Task: estimate the DFT (PBE) result for rock-salt PbSe [No. 225] (biaxially strained by +1% in the (111) plane).
Answer: lowest optical phonon at the zone centre (negative if imaginary) 17.23 cm⁻¹

Q: What does PBE+D3(BJ) give for Sn5S3Se7 [Cm] (+2.4% biaxial strain in the (010) plane)?
A: The energy relative to the unstrained cell is 6.222 meV/atom and the mean in-plane stress, positive in tension is 1.636 GPa.

Task: estimate the revPBE result for NiSb2 [Pnnm].
Answer: density of states within about 0.2 eV of the Fermi level 0.409 states/eV per atom

Q: What does r2SCAN meta-GGA give for trigonal ordered Mg0.25Cd0.25Zn0.5S [No. 156] (biaxially strained by -1.5% in the (0001) plane)?
A: The strain normal to the (0001) plane is 1.085 %.

Q: What does DFT (PBE) give for orthorhombic ordered Zr0.5Ti0.5Si [No. 26] (uniaxially strained by -1% along [001])?
A: The density of states within about 0.2 eV of the Fermi level is 0.300 states/eV per atom.

Q: What does HSE06@PBE give for orthorhombic SiP2 [No. 55] (+3% shear deformation between [010] and [001])?
A: The calculated band gap is 1.84 eV.
When unstrained SiP2 (Pbam) is measured, the optical gap is 1.89 eV (300 K, optical absorption).

Task: estimate the PET-OMAD-S+D3(BJ) (machine-learned potential) result for rhombohedral MgSiN2 [No. 160].
Answer: lowest optical phonon at the zone centre (negative if imaginary) 178.0 cm⁻¹

Q: What does MACE-MPA-0 (machine-learned potential) give for tetragonal ordered Sc0.6Ga0.4N [No. 139]?
A: The volume is 10.9 Å³ per atom.

Q: What does DFT (PBE) give for tetragonal BiNO4 [No. 141]?
A: The density is 6.334 g/cm³, the mean distance to the nearest neighbour is 1.564 Å, the lattice constant a is 7.150 Å, the lattice constant c is 5.887 Å and the mean distance from the Bi site to its 8 nearest neighbours is 2.458 Å.
When BiNO4 (phase not stated) is measured, the density is 4.93 g/cm³ (298 K).

Q: What does EAM (force field) give for orthorhombic TiMo2 [No. 69] (+2% strain along [010], no Poisson relaxation)?
A: The energy relative to the unstrained cell is 6.337 meV/atom and the uniaxial stress, positive in tension is 6.153 GPa.

Q: What does DFT (PBE) give for rhombohedral Ni3Cu3Sn2 [No. 166] (pressurized to 16 GPa)?
A: The lattice constant a is 4.123 Å, the lattice constant c is 20.41 Å, the density is 10.02 g/cm³, the mean distance to the nearest neighbour is 2.517 Å, the shortest distance from Sn to its first shell of neighbours is 2.511 Å and the longest distance from Sn to its first shell of neighbours is 2.952 Å.

Q: What does RPBE give for hexagonal NbMoN2 [No. 194] (biaxially strained by -1.5% in the (0001) plane)?
A: The density of states within about 0.2 eV of the Fermi level is 0.318 states/eV per atom.

Task: estimate the vdW-DF-cx result for trigonal Nb4ZrSe9Te [No. 156].
Answer: density of states within about 0.4 eV of the Fermi level 0.512 states/eV per atom

Task: estimate the SevenNet-l3i5 (machine-learned potential) result for rhombohedral ordered In0.8Al0.2P [No. 160].
Answer: bulk modulus 63 GPa

Task: estimate the PET-OMat-S (machine-learned potential) result for Nb2CoAlS2 [Pm].
Answer: volume 15.5 Å³ per atom

Q: What does GFN1-xTB (tight binding) give for tetragonal ordered Ge0.25Si0.75 [No. 115] (biaxially strained by +1.2% in the (100) plane)?
A: The energy relative to the unstrained cell is 3.206 meV/atom and the mean in-plane stress, positive in tension is 1.868 GPa.

Q: What does PW91 give for face-centered cubic W?
A: The density of states within about 0.2 eV of the Fermi level is 1.305 states/eV per atom and the mean Fermi velocity is 4.734 10⁵ m/s.

Task: estimate the HSE06+D4 result for orthorhombic Al3PAs2 [No. 44].
Answer: calculated smallest direct gap 2.257 eV

Q: What does DFT (PBEsol) give for tetragonal ordered BaTi0.5Zr0.5O3 [No. 123] (remark: doubtful: it includes the strain energy of another functional's geometry)?
A: The energy of formation is -3.28 eV per atom.

Q: What does r2SCAN meta-GGA give for monoclinic ordered Ga0.75Al0.25As0.75Sb0.25 [No. 8] (uniaxially strained by -1.6% along [001])?
A: The calculated smallest direct gap is 0.885 eV.

Task: estimate the MACE-MPA-0 (machine-learned potential) result for hexagonal Pt6Si2Ge [No. 174].
Answer: volume 15.1 Å³ per atom

Q: What does DFT-LDA give for tetragonal ordered Zr0.5Ti0.5N [No. 123]?
A: The density of states within about 0.2 eV of the Fermi level is 0.398 states/eV per atom and the mean Fermi velocity is 7.591 10⁵ m/s.

Task: estimate the rev-vdW-DF2 result for monoclinic ZrSn2S6 [No. 12].
Answer: hole mass (harmonic mean over directions) 0.480 m_e

Task: estimate the DFT (PBEsol) result for cubic Cs2ScTlCl6 [No. 225] (biaxially strained by +1.6% in the (001) plane).
Answer: volume 33.6 Å³ per atom

Q: What does r2SCAN meta-GGA give for tetragonal NiSi3P4 [No. 121] (pressurized to 6 GPa) (remark: without LO-TO splitting)?
A: The top optical phonon is 536 cm⁻¹.

Task: estimate the PET-OMat-S (machine-learned potential) result for monoclinic Ge2Bi2Te5 [No. 8].
Answer: lowest optical phonon at the zone centre (negative if imaginary) -70.24 cm⁻¹

Task: estimate the optB86b-vdW result for orthorhombic HfNb2VO8 [No. 65] (uniaxially strained by -0.8% along [001]) (remark: doubtful: the average over energy may be far from the value at the Fermi level itself, and can even change the other way).
Answer: density of states within about 0.4 eV of the Fermi level 0.408 states/eV per atom

Task: estimate the PBE+D3 result for Zn2SnGeN4 [Pc] (-1% biaxial strain in the (010) plane).
Answer: mean electron mass 0.11 electron masses

Q: What does r2SCAN+rVV10 give for LiBiWO6 [Imma]?
A: The energy of formation is -1.67 eV per atom.

Q: What does MACE-MPA-0 (machine-learned potential) give for orthorhombic NbPt2 [No. 71]?
A: The energy of formation is -0.71 eV per atom.

Task: estimate the DFT (PBEsol) result for LaAg3 [R-3m] (at 12 GPa).
Answer: lattice constant a 5.414 Å, lattice constant c 26.94 Å, density 10.11 g/cm³, mean distance to the nearest neighbour 2.819 Å and mean distance from the Ag site to its first shell of neighbours 2.923 Å

Task: estimate the LAK result for trigonal ordered ReSSe0.5Te0.5 [No. 156].
Answer: net moment 0.24 μB per atom